| Crystal | Space group | Method | Isotropic shear modulus [GPa] | Aggregate Young's modulus [GPa] | Polycrystalline Poisson's ratio ν | c11 [GPa] | c12 [GPa] | c13 [GPa] | experiment |
|---|---|---|---|---|---|---|---|---|---|
| 413 MAX phase AlTi₄N₃ | - | AM05 | 162 | 389 | 0.195 | 435 | 110 | 109 | shear modulus 127 GPa (polycrystal, 295 K, ultrasonic pulse-echo), Young's modulus 310 GPa (polycrystal, less than 1 vol% TiN), Poisson's ratio 0.22 |
| hcp Re | - | vdW-DF2 | 147 | 380 | 0.294 | 514 | 223 | 182 | shear modulus 174.5 GPa (296 K), Young's modulus 470 GPa (soft), Poisson's ratio 0.26 (polycrystal, 298 K), C11 617.73 GPa (hcp, single crystal, 298 K, adiabatic), C12 275.3 GPa (hexagonal, single crystal, 298 K), C13 206 GPa (single crystal, 298 K) |
| B6 Ca1 | Pm3̄m | DFT (PBE) | 84.8 | 214 | 0.262 | 433 | 8.4 | 8.4 | Young's modulus 451 GPa (298 K) |
| ScF3 | Pm-3m | BEEF-vdW | 39.8 | 103 | 0.297 | 220 | 17.4 | 17.4 | - |
| cubic KTaO₃ | - | PBE0 | 137 | 339 | 0.235 | 468 | 85.4 | 85.4 | shear modulus 124 GPa, Young's modulus 316 GPa, Poisson's ratio 0.27, C11 431 GPa (cubic, single crystal, 298 K), C12 103 GPa (cubic, single crystal, 298 K) |
| C15 CaAl₂ | Fd3̄m | SCAN | 42.9 | 104 | 0.213 | 122 | 29.5 | 29.5 | Young's modulus 85.5 GPa (nanoindentation), C11 97 GPa |
| CuH | P63mc | HSEsol | 40.0 | 108 | 0.347 | 169 | 92.5 | 90.3 | - |
| scheelite-type ZrGeO₄ | - | DFT (r2SCAN) | 97.6 | 256 | 0.313 | 421 | 180 | 140 | - |